Simulation summary

I2Rh2Ru2Te3 (R3m) by r²SCAN+rVV10 -> ρ_calc 8.46 g/cm³, cohesive energy (E_coh) 4.11 eV per atom, electronic DOS g(EF) 0.53 per eV per atom
CsGe2PtSb (I4mm) by r²SCAN+rVV10 -> volume 24 Å³ per atom
cubic Laves phase Ir2Zr, compare: structure by RPBE -> V0 (RPBE) 17.28 Å³ per atom, ΔEf (RPBE) -0.689 eV per atom [experiment: volume 16.61 Å³/atom (diffraction)]
La2Se5Zr (Pnma) by r2SCAN -> ρ_calc 6.28 g/cm³, formation energy with respect to competing phases -22 meV per atom, cohesive energy (E_coh) 5.35 eV per atom
Nb-doped (10^20.6 cm⁻³) WS2 alloyed with 5% MoS2 and grown at 1100 °C with an anion share of 0.87 by VASP (PBEsol with hybrid band edges) (remark: in holes, at the solubility limit) -> common logarithm of the doping limit per cubic centimetre 20.55
CuFeSb (P4/nmm) by r2SCAN -> volume 16 Å³ per atom
RbNa2BaH5 (Amm2) by r2SCAN -> computed bandgap 2.6 eV
(1 1 0)-oriented L12 PbPt3 surface (Pm-3m) by PBE -> surface energy 1.0 J/m^2
scheelite-type CsO4Tc by r2SCAN -> ρ_calc 3.83 g/cm³, formation energy with respect to competing phases 5 meV per atom, cohesive energy (E_coh) 4.91 eV per atom
rock-salt CaTe (Fm-3m) by a fit to the RPA's screening (on r²SCAN's bands) -> inverse screening length 1.18 Å⁻¹
BaMgH4 (Cmcm) by HSE06 -> computed bandgap 3.3 eV
ClHgI3 (P1) by r²SCAN+rVV10 -> net spin moment 0.0 Bohr magnetons per atom
zinc-doped GaP with a dopant concentration of 10^17.7 cm⁻³, annealed at 475 °C after growth at 475 °C, an anion share of 0.55 and a hydrogen partial pressure of 10^−1 bar by VASP (PBEsol with hybrid band edges) -> log10 hole carrier concentration (cm-3) 17.60, chemical-potential supersaturation -0.0812 eV
BaO5Sr2Ti (P4/mmm) by r2SCAN -> volume 15 Å³ per atom
Cl2N2NbY (I4mm) by r²SCAN+D4 -> net spin moment 0.0 Bohr magnetons per atom
Ge in Si(001) at −4% strain under H at Δμ = −0.148 eV by r2SCAN -> surface energy γ 0.426 J/m^2, chemical potential for surface clearing -1.02 eV, distance in chemical potential to a phase boundary 0.046 eV, energy of segregation -0.0171 eV